| Compound | Symmetry | Case | Theory | Result | measured |
|---|---|---|---|---|---|
| In2Ga2AsSb3 | Pmm2, No. 25 | with the lattice vectors of In2Al2AsSb3 | GGA-PBEsol | calculated band gap 0.00 eV | - |
| Cs2PdC2 | P-3m1, No. 164 | - | GGA-PBEsol | density 4.639 g/cm³; mean distance to the nearest neighbour 2.216 Å; lattice constant a 5.589 Å; lattice constant c 5.243 Å; mean distance from the Cs site to its 12 nearest neighbours 3.631 Å | a = 5.624, c = 5.298 Å (diffraction) |
| HfSeO | - | sheet, +2% in-plane biaxial strain | GGA-PBE | lowest optical phonon at the zone centre (negative if imaginary) 118.7 cm⁻¹ | - |
| InGa7Se4S4 | Cm, No. 8 | -1% uniaxial strain parallel to [010] | PBE+D3(BJ) | volume 23.5 Å³/atom | - |